Simulation summary

1. CeNiMg$_{3}$Al in Cmcm: MS1 net spin moment 0.20 μB/atom
2. C4H11NO2Te in Pmn21: rVV10 atomic volume 9.2 Å3/atom
3. TiRuFe$_{2}$ in P4/mmm, same cell size and shape as VRuFe$_{2}$: PBEsol+DMFT max. long-lived d moment (PM state) 0.930 Bohr magnetons, largest instantaneous d-electron local moment 1.975 Bohr magnetons, mass enhancement m*/m 2.053
4. V5Co in Cmmm: MACE-MPA-0 (machine-learned potential) atomic volume 12.9 Å3/atom
5. Zn4AlGaO7 in P63/mmc, +1.5% biaxial strain in the (0001) plane: DFT (r2SCAN) calculated bandgap 1.78 eV
6. L12 Ni$_{3}$Si, +1% biaxial strain parallel to (110): hybrid DFT (HSE06) calculated bandgap 0.00 eV; vs lab value: unstrained Ni3Si (Pm-3m): band gap 0 eV (metallic, no gap)
7. TaP in Fm$\bar{3}$m: AM05+SOC atomic volume 15.7 Å3/atom
8. V$_{5}$MnFe$_{4}$ in P4/mmm: DFT (r2SCAN) (remark: doubtful) net spin moment 0.34 μB/atom
9. RuRhAl in Cmcm: DFT (PBEsol) formation energy from the elements -0.22 eV per atom
10. TiPt$_{8}$ in I4/mmm: DFT (r2SCAN) cell length a 8.359 Å, unit-cell edge length c 3.915 Å, density 19.53 g/cm3, mean nearest-neighbour (NN) spacing 2.730 Å, shortest Ti–neighbor distance in the first coordination shell 2.738 Å, distance from titanium to the furthest atom in its first coordination sphere 2.751 Å; vs lab value: a = 8.312, c = 3.897 Å (diffraction)
11. In5AlNAs5 in Cm: DFT (r2SCAN) formation energy from the elements -0.32 eV per atom
12. MoOs$_{3}$ in Pmmn: DFT (PBEsol) lowest zone-center optical phonon frequency (negative if imaginary) 114.7 cm-1
13. Ti2In3 in Fdd2: DFT (PBEsol) atomic volume 19.4 Å3/atom
14. Au$_{2}$AlBSe$_{4}$ in I$\bar{4}$: PET-OMAD-S+D3(BJ) (machine-learned potential) lowest zone-center optical phonon frequency (negative if imaginary) -29.69 cm-1
15. PtCu in C2: DFT (PBEsol) average distance from the Pt site to its 12 nearest neighbors 2.669 Å
16. ScNi4Zn in F-43m, +0.75% biaxial strain in the (001) plane: MACE-MPA-0 (machine-learned potential) atomic volume 13.0 Å3/atom
17. Sr$_{2}$CoGe in R3m: MACE-MPA-0 (machine-learned potential) shear modulus (VRH average) 11.80 GPa, Young's modulus (Voigt–Reuss–Hill average) 31.25 GPa, C11 61.23 GPa, C12 27.03 GPa, C13 14.39 GPa, C33 41.62 GPa
18. Pb2HfO4 in I4/mmm, at 12 GPa: MGGAC calculated direct gap E$_{g}$,dir 2.103 eV
19. La$_{2}$HfN$_{2}$S$_{2}$ in I4/mmm: DFT (r2SCAN) (remark: doubtful) CBM effective mass 0.46 m_e
20. GaB2As3 in P63mc, -1% biaxial strain in the (0001) plane: DFT (PBEsol) calculated bandgap 0.00 eV
21. TaCu in Pm$\bar{3}$m: hybrid DFT (HSE06) calculated bandgap 0.00 eV
22. TaPd$_{2}$Al in P6$_{3}$/mmc: r²SCAN+rVV10 (remark: doubtful: it includes the strain energy of another functional's geometry) formation energy from the elements -0.47 eV per atom
23. Fe$_{4}$Pt$_{3}$Ag$_{2}$ in C2/m: SevenNet-0 (machine-learned potential) bulk modulus B 128 GPa
24. MgCdZnSe3 in P63mc: hybrid DFT (HSE06) calculated direct gap E$_{g}$,dir 2.104 eV, orientationally averaged effective hole mass (harmonic average) 0.525 m_e